Simulation summary

- NiCo2Ir, thin (11-20)-oriented layer, thickness ≈ 8 Å: HISS (remark: doubtful: the run may have ended in a false, metastable or unconverged electronic or spin state) total magnetic moment per atom 1.4 μB per atom
- GaMnGe (space group P4/nmm, No. 129): r²SCAN total magnetic moment per atom 1.0 μB per atom [experiment: saturation moment per atom = 0.5533 μB (4.2 K, saturation magnetization)]
- Ti2CuAl3 (space group P63/mmc), (10-10) surface, 8.9 Å film: r2SCAN+D3(BJ) total magnetic moment per atom 0.3 μB per atom
- Pd2Co6Fe (space group C2/m, No. 12): GGA-PBEsol total magnetic moment per atom 1.5 μB per atom